Computed values

Calculations on delta1-molybdenum mononitride with BLYP yield a mean density of states in a window of roughly ±0.2 eV centred on EF of 0.610 states/eV per atom, an average vF of 5.641 10⁵ m/s and an energy relative to the P63mc phase of 99.18 meV per atom.
With r2SCAN, we obtain for cubic perovskite barium titanate (shear strain of +1.8% between the [001] and [110] directions) a strain energy of 1.689 meV per atom and a shearing stress of 2.376 GPa.
Calculations on MgCoTi2O6 (No. 146) with PET-OMat-S (machine-learned potential) yield an average volume per atom of 11 Å³/atom.
Calculations on CSi7 (No. 38) (+2.4% biaxial strain parallel to (100), zero out-of-plane strain) with GFN1-xTB (tight binding) yield a mean density of states in a window of roughly ±0.2 eV centred on EF of 0.135 states/eV per atom, a strain energy of 14.77 meV per atom and an average in-plane stress (tensile positive) of 5.072 GPa.
With PBE, we obtain for KScSn2O6 (No. 25) (biaxially strained by -0.75% in the (010) plane) an electron band mass of 0.29 m_e.
Calculations on Ge2N2O (Cmc21) with PBEsol yield a calculated band gap of 2.8 eV.
Calculations on iridium with GFN1-xTB (tight binding) yield a shear modulus (VRH average) of 108.8 GPa, a polycrystalline Young's modulus (Hill) of 278.6 GPa, a C11 of 349.6 GPa, a C12 of 141.8 GPa and a C44 of 112.3 GPa. In experiments on it, the shear modulus is 209 GPa (polycrystal, 298 K), the Young's modulus is 517 GPa (polycrystal, annealed), the C11 is 580 GPa (single crystal, 300 K), the C12 is 242 GPa (single crystal, 300 K) and the C44 is 256 GPa (single crystal, 300 K).
With GLLB-SC, we obtain for hexagonal InGaO3 (No. 194) (-4.5% biaxial strain parallel to (11-20), zero out-of-plane strain) an electron band mass of 0.30 m_e.
With PBE, we obtain for ordered InP0.2Sb0.8 (No. 160) (-1.5% uniaxial deformation along [0001]) a unit cell dimension a of 4.616 Å, a unit-cell parameter c of 55.51 Å, a density of 5.311 g/cm3, a mean nearest-neighbour distance of 2.774 Å, a shortest bond length from P to its first coordination sphere of 2.574 Å and a longest P bond length in the first coordination shell of 2.743 Å.
With rev-vdW-DF2, we obtain for HfGe5N8 (No. 166) a mh* (harmonic average over directions) of 0.309 m_e.
Calculations on PtNi4Zn5 (No. 12) with PET-OMat-S (machine-learned potential) yield a shear modulus (VRH average) of 57.62 GPa and a polycrystalline Young's modulus (Hill) of 153.5 GPa.
With PBEsol, we obtain for Lu2GaP3 (No. 187) (remark: doubtful) a mean density of states in a window of roughly ±0.2 eV centred on EF of 0.243 states/eV per atom.